Computed values

barium lutetium gold oxide (Ba<sub>2</sub>LuAuO<sub>6</sub>) (space group Fm-3m, #225); r2SCAN; average volume per atom 14.4 Å³/atom
barium calcium oxide (BaCa<sub>2</sub>O<sub>3</sub>) (space group Immm, #71), on the lattice of BaSr2O3; r2SCAN; lowest zone-center optical phonon frequency (negative if imaginary) -153.3 cm-1
SO2 (space group P21), at 1.5 GPa; LDA (remark: doubtful: it relaxed to a cell whose proportions differ from the given one's by over 8%); average volume per atom 13.8 Å³/atom; vs experiment: SO2 (Aea2) at ambient pressure: volume = 18.45 Å³/atom (143 K, diffraction)
orthorhombic indium vanadate, +0.75% biaxial strain in the (100) plane; r2SCAN; longest O bond length in the first coordination shell 1.773 Å; strain perpendicular to the (100) plane -0.502 %
intermetallic Sr<sub>5</sub>Al (space group R32, #155); PBEsol; ħω_p (directional average) 1.914 eV; intraband plasma energy for polarisation parallel to the basal plane 1.762 eV; ω<sub>p</sub> ∥ c 2.187 eV; directionally averaged resistivity–mean free path product 26.53 10⁻¹⁶ Ω m²; in-plane ρλ product 34.15 10⁻¹⁶ Ω m²; ρ<sub>0</sub> × λ (∥ c) 18.34 10⁻¹⁶ Ω m²
RbScO2 (space group P63/mmc), -1% uniaxial strain along [1-100]; PBEsol; lowest zone-center optical phonon frequency (negative if imaginary) 70.06 cm-1; relative permittivity ε<sub>r</sub> (electronic contribution, averaged over directions) 4.126; orientationally averaged refractive index in the long-wavelength limit 2.031
Ca2Na2SeTeF2 (space group P4mm); HSE06; average volume per atom 21.1 Å³/atom
rubidium calcium magnesium arsenide (Rb<sub>2</sub>CaMgAs<sub>2</sub>) (space group P-4m2, #115); AM05+SOC; formation energy from the elements -0.71 eV per atom
calcium silver phosphide (CaAg<sub>4</sub>P<sub>2</sub>) (space group R-3m, #166); HSE06; electronic density of states near the Fermi level (within about 0.2 eV) 0.032 states/eV per atom
intermetallic MgPt (space group P4/mmm, #123); HSE06; electronic density of states near the Fermi level (within about 0.2 eV) 0.175 states/eV per atom
CsKNa2Se2 (space group P4mm); PBEsol (remark: doubtful: two programs disagree under PBEsol; without LO-TO splitting); highest phonon wavenumber at q = 0 (without LO–TO splitting) 208 cm-1
intermetallic ErCoCu (space group Imma, #74); HSE12 (remark: doubtful: it relaxed to a cell whose proportions differ from the given one's by over 8%); electronic density of states near the Fermi level (within about 0.2 eV) 0.326 states/eV per atom; degree of spin polarisation around E<sub>F</sub> 20.02 %; largest local spin magnetic moment μ<sub>spin</sub> 2.781 Bohr magnetons